According to r2SCAN, orthorhombic Ba2OBr2 (space group No. 72) (remark: without LO-TO splitting) has a highest optical phonon frequency at Γ of 406 1/cm. According to LDA, GaMgInO4 (space group R3m) has an electron effective mass of 0.26 m0. At the PET-OMAD-S (machine-learned potential) level, LiCdPO4 (space group Pnma) (-2.25% uniaxial strain along [100]) shows an energy relative to the unstrained structure of 1.329 meV per atom and a uniaxial stress σ (positive in tension) of -1.674 GPa. According to LDA (VWN), columbite-type tin dioxide has a calculated smallest valence-to-conduction band gap at the same k-point of 0.874 eV. Experimentally, SnO2 (Pbcn) has a band gap of 3.74 eV (film, optical transmission). According to AM05, triclinic CuNiRh2F12 (copper nickel rhodium fluoride) (space group No. 2) has a maximum site-projected spin moment of 1.724 μB. At the r2SCAN level, Sb3GaPAs3 (space group Pmm2) (on the lattice of In3GaPAs3) shows a N(E) within ~0.2 eV of EF of 0.338 states/eV per atom. At the r2SCAN level, cubic lutetium dihydride (+1% biaxial strain in the (111) plane, other dimensions held) shows a N(E) within ~0.2 eV of EF of 0.184 states/eV per atom, a mean Fermi speed of 7.608 10⁵ m/s, an energy relative to the unstrained structure of 1.066 meV per atom and a mean biaxial stress (tension positive) of 2.445 GPa. At the PBEsol level, rhombohedral ZrSi3C2Ge2 (space group No. 160) (at 12 GPa) shows a N(E) within ~0.2 eV of EF of 0.347 states/eV per atom.